compound  space group  case  theory  volume [Å³ per atom]  expt.
BaLa2TiO6  R32, No. 155  external pressure of 8 GPa  PET-MAD-S 1.6+D3(BJ) (machine-learned potential)  15.9  -
CsKCl2  R-3m, No. 166  biaxial ε∥ = -0.5%, (0001) plane  PBE  37.7  -
HfGeO4  P-42_1m, No. 113  -  SevenNet-0 (machine-learned potential)  11.2  HfGeO4 (I41/a): volume = 10.34 Å³/atom (diffraction)
Ba2AsVO6  Amm2, No. 38  -  MACE-MPA-0 (machine-learned potential)  17.5  -
In2GaPAs2  P-4m2  +2% biaxial strain in the (001) plane  PBEsol  25.8  -
ilmenite-type MnSnO3  -  biaxial ε∥ = -1.5%, (0001) plane  rigid-ion Morse (force field)  11.9  unstrained MnSnO3 (R-3): volume = 12.02 Å³/atom (diffraction)
Fe3Co2Mn  P-3m1, No. 164  biaxial ε∥ = +1%, (10-10) plane  MEAM (force field)  11.8  -
Pb2ZrNbO6  Fm-3m, No. 225  -  MACE-MPA-0 (machine-learned potential)  14.3  -
BaY2CuO5  Immm, No. 71  -  SevenNet-0 (machine-learned potential)  14.1  BaY2CuO5 (Pnma): volume = 13.66 Å³/atom (293 K, diffraction)
AlBP2  P-6m2, No. 187  -  rVV10  21.9  -
ZrO2  Pca21  -  SevenNet-l3i5 (machine-learned potential)  11.8  volume = 11.28 Å³/atom (diffraction)
As2AlB3N6  P3m1  -  PBE+D3(BJ)  10.9  -